DFT results

A slab cut parallel to the (100) plane of Ti5Sn (about 8 Å thick, with Hf for the outermost Ti) was studied in HSE06, where its near-Fermi-level density of states (DOS, window half-width ≈ 0.2 eV) equals 0.642 states/eV per atom.
Within PBEsol, Zr5Cu2Al (space group I4/mmm) is found to have a V/N of 18.5 Å^3/atom.
Sc_Zn in chalcopyrite zinc tin phosphide (space group I-42d) (1 in 10) was studied in r2SCAN, where its energy of substitution equals -0.17 eV.
Within r²SCAN+rVV10, neutral Li_i in AlBr4 (space group P-1) (30-atom cell) is found to have a computed max. energy gap near EF of 1.207 eV and a computed energy separation between the highest filled and lowest empty states of 1.122 eV.
Within r²SCAN+D3(BJ), copper(I) dicyanamide (space group Cmcm) is found to have a lattice constant a of 3.370 Å, a lattice constant b of 5.788 Å and a unit-cell edge length c of 15.59 Å. As measured, it has a = 3.563, b = 6.111, c = 15.259 Å (293 K, powder X-ray diffraction, on the paper's own axes).
Within r²SCAN+rVV10, the (001) surface of gamma-lithium iron(III) oxide (6.1 Å film) (remark: doubtful: it includes the strain energy of another functional's geometry) is found to have a surface formation energy of 1.14 J/m².
Within LDA, Sc3AlN2 (space group P6_3/mmc) is found to have a near-Fermi-level density of states (DOS, window half-width ≈ 0.4 eV) of 0.386 states/eV per atom.
Neutral v_Mn in Mg2CrMn3S8 (space group R-3m) (28-atom cell) was studied in HSE06, where its near-Fermi-level density of states (DOS, window half-width ≈ 0.4 eV) equals 0.170 states/eV per atom, its electron spin polarization in an energy window around EF equals 92.78 %, its total spin magnetic moment of the cell equals 23 Bohr magnetons and its largest atomic spin magnetic moment equals 3.789 Bohr magnetons.
Within MEAM (force field), the (001) surface of Ag2Cu7 (space group I4/mmm) (15.2 Å film) is found to have a surface formation energy of 1.00 J/m².
The (10-10) surface of CrPdP (space group P-62m) (16.4 Å film) was studied in HISS, where its workfunction equals 4.45 eV.
Within MS-PBEl, CaMgSb (space group I4/mmm) (remark: doubtful: it includes the strain energy of another functional's geometry) is found to have an E_f of -0.73 eV/atom.
Within r2SCAN, a sheet of U2O4BrCl is found to have an E_vac − E_VBM of 6.71 eV.
Ga3AlBAs5 (space group Imm2) was studied in PBEsol, where its orientationally averaged effective hole mass (harmonic average) equals 0.131 mₑ, its arithmetic mean of the Voigt and Reuss shear moduli equals 48.02 GPa, its modulus of elasticity (Hill average) equals 119.7 GPa, its Poisson's ratio (Hill) equals 0.247 and its Vickers hardness HV from an empirical formula equals 7.250 GPa.
Cd3Se2Te (space group I-4m2) was studied in Stillinger-Weber (force field), where its V/N equals 29.7 Å^3/atom.
Ga_Fe (site 1 of 6) in Fe11Co (space group P-6m2) (9.09% Ga) was studied in optB86b-vdW, where its near-Fermi-level density of states (DOS, window half-width ≈ 0.4 eV) equals 1.342 states/eV per atom, its electron spin polarization in an energy window around EF equals 2.18 % and its largest atomic spin magnetic moment equals 0.825 Bohr magnetons.
Within r2SCAN, a neutral Al vacancy in NbRuNiAl (space group I-4m2) (32-atom cell) is found to have a near-Fermi-level density of states (DOS, window half-width ≈ 0.4 eV) of 0.593 states/eV per atom.